Calculated properties

In experiments on ScLaO3 (Pnma), the band gap is 6.0 eV (onset of optical conductivity). Calculations on orthorhombic ScLaO$_3$ (Pnma, No. 62) with B3LYP yield a calculated band gap of 6.06 eV. Measurements on Bi2O3 (P21/c) find a volume of 16.51 Å³/atom (diffraction). Calculations on alpha-Bi$_2$O$_3$ with revPBE+D3 yield a volume of 16.4 Å³/atom. Calculations on Na2CdGe2S6 (Cc) with vdW-DF-cx yield a lattice constant a of 7.284 Å, a lattice constant b of 12.685 Å, a lattice constant c of 11.559 Å and a cell angle β of 98.96 degrees. With r2SCANh, we obtain for scheelite HfGeO$_4$ a calculated band gap of 6.03 eV.